DFT results

At the r2SCAN+DMFT at 600 K with a fixed double counting, paramagnetic level, Co12Nb2P7 [P-6] (double counting: fixed, kelvin: 600) shows a DMFT bandgap Eg in the PM phase of 0.0 eV. According to r2SCAN+DMFT at 600 K with a fixed double counting, paramagnetic, Co7Ni3 [Amm2] (double counting: fixed, kelvin: 600) has a DMFT bandgap Eg in the PM phase of 0.0 eV. At the r2SCAN+DMFT at 600 K with a fixed double counting, paramagnetic level, Fe2IrGa [F-43m] (double counting: fixed, kelvin: 600) shows a DMFT bandgap Eg in the PM phase of 0.0 eV, a largest long-lived local moment of the paramagnet along a single axis from dynamical mean-field theory of 2.53 μ_B and a maximum root-mean-square z component of the instantaneous local moment in DMFT of 2.78 μ_B. At the r2SCAN+DMFT at 600 K with a fixed double counting, paramagnetic level, Al4FeMn [P4/mmm] (double counting: fixed, kelvin: 600) shows a DMFT bandgap Eg in the PM phase of 0.0 eV and a maximum root-mean-square z component of the instantaneous local moment in DMFT of 2.16 μ_B. At the r2SCAN+DMFT at 600 K with a fixed double counting, paramagnetic level, Mn2Ti [P63/mmc] (double counting: fixed, kelvin: 600) shows a DMFT bandgap Eg in the PM phase of 0.0 eV. At the r2SCAN+DMFT at 600 K with a fixed double counting, paramagnetic level, Mn3MoW2B4 [Amm2] (double counting: fixed, kelvin: 600) shows a DMFT bandgap Eg in the PM phase of 0.0 eV and a maximum root-mean-square z component of the instantaneous local moment in DMFT of 2.35 μ_B. According to r2SCAN+DMFT at 600 K with a fixed double counting, paramagnetic, AlFe [P4/mmm] (double counting: fixed, kelvin: 600) has a DMFT bandgap Eg in the PM phase of 0.0 eV. In experiments on AlFe (Pm-3m), the band gap is 0 eV (metallic, no gap). At the r2SCAN+DMFT at 600 K with a fixed double counting, paramagnetic level, Fe6Ge2B [P-62m] (double counting: fixed, kelvin: 600) shows a DMFT bandgap Eg in the PM phase of 0.0 eV. At the r2SCAN+DMFT at 600 K with J = 1 eV and a fixed double counting, paramagnetic level, GaMn6V5 [Immm] (j: 1.0, double counting: fixed, kelvin: 600) shows a DMFT bandgap Eg in the PM phase of 0.0 eV. At the r2SCAN+DMFT at 600 K with a fixed double counting, paramagnetic level, CoFeSi [P-3m1] (double counting: fixed, kelvin: 600) shows a DMFT bandgap Eg in the PM phase of 0.0 eV, a largest long-lived local moment of the paramagnet along a single axis from dynamical mean-field theory of 2.32 μ_B and a maximum root-mean-square z component of the instantaneous local moment in DMFT of 2.59 μ_B. According to r2SCAN+DMFT at 600 K, paramagnetic, IrBiO4 [P21/c] (double counting: following, kelvin: 600) has a DMFT bandgap Eg in the PM phase of 0.0 eV and a DMFT mass enhancement of 1.35. At the r2SCAN+DMFT at 600 K with a fixed double counting, paramagnetic level, Fe6CoSi [P4/mmm] (double counting: fixed, kelvin: 600) shows a DMFT bandgap Eg in the PM phase of 0.0 eV, a largest long-lived local moment of the paramagnet along a single axis from dynamical mean-field theory of 2.14 μ_B and a maximum root-mean-square z component of the instantaneous local moment in DMFT of 2.49 μ_B.